DFT results

## Ti₂Ru₆B in Fm-3m, No. 225
hybrid DFT (HSE06) results
remark: without LO-TO splitting
highest-frequency Γ mode without LO–TO splitting: 646 1/cm

## HfAu2Zn in Fm-3m
SCAN results
DOS within ~0.2 eV of E_F: 0.389 states/eV per atom
avg. Fermi velocity v_F: 7.890 10⁵ m/s

## KRb₂Cu₃As₂ in R-3m, No. 166
HISS results
elastic tensor component C33: 45.56 GPa
elastic tensor component C44: 10.77 GPa
maximum zone-centre phonon frequency ω_max of the modelled cell: 286.5 1/cm
VRH Poisson's ratio: 0.355
v_L (polycrystal): 2.815 km/s
polycrystalline transverse sound velocity: 1.336 km/s

## Ta₂ZnAl in Amm2, No. 38
HISS results
computed band gap: 0.00 eV

## Cd₂OTe in I-42d, No. 122, (001) biaxial strain, ε = +1.5%
DFT (r2SCAN) results
out-of-plane strain ε_⊥ for the (001) orientation: -2.407 %

## K₂NaLuF₆ in I4/m, No. 87
r2SCAN+SOC results
cell volume per atom: 15.9 Å3/atom

## Ti₂AgAl₈ in P4/mmm, No. 123
SCAN results
DOS within ~0.4 eV of E_F: 0.393 states/eV per atom

## LaLu3Se4F4 in Imm2, on the lattice of LaLu3S4F4
DFT (r2SCAN) results
low-frequency dielectric constant: 17.0

## SrAu₂Ga in C2/m, No. 12, at the lattice parameters of SrCu₂Ga
hybrid DFT (HSE06) results
DOS within ~0.2 eV of E_F: 0.410 states/eV per atom
avg. Fermi velocity v_F: 8.251 10⁵ m/s

## Mg₂C₃ (dimagnesium tricarbide) in C2/m, No. 12
DFT-PBEsol results
cell volume per atom: 10.8 Å3/atom

## Cd3SnSe4 in I-42m
r2SCAN+D3(BJ) results
low-frequency dielectric constant: 13.6

## ordered LaZn₁.₅Cd₀.₅ in P-6m2, No. 187
DFT (r2SCAN) results
formation enthalpy: -0.36 eV/atom

## SrAl₂P₂ in P6₃/mmc, No. 194
PET-OMAD-S (machine-learned potential) results
elastic tensor component C44: 44.64 GPa
VRH Poisson's ratio: 0.218
v_L (polycrystal): 6.416 km/s
polycrystalline transverse sound velocity: 3.854 km/s
Debye temperature Θ_D from the average sound velocity: 451.0 K

## MgRuGa in Cmcm, No. 63
hybrid DFT (HSE06) results
DOS within ~0.2 eV of E_F: 0.259 states/eV per atom
polycrystalline shear modulus in the Voigt-Reuss-Hill approximation: 60.26 GPa
aggregate Young's modulus Y (VRH): 142.1 GPa
VRH Poisson's ratio: 0.179
v_L (polycrystal): 4.731 km/s
polycrystalline transverse sound velocity: 2.958 km/s

## awaruite (Ni₃Fe), (001) biaxial strain, ε = +2.4%
DFT-PBEsol results
cell volume per atom: 10.8 Å3/atom
experimental value: unstrained Ni3Fe (Pm-3m): volume 11.14 Å³/atom (diffraction)

## Cs₂ScAlTe₄ in C2, No. 5
r2SCAN+D3(BJ) results
mean clamped-ion dielectric constant: 4.514
polarization-averaged long-wavelength refractive index: 2.125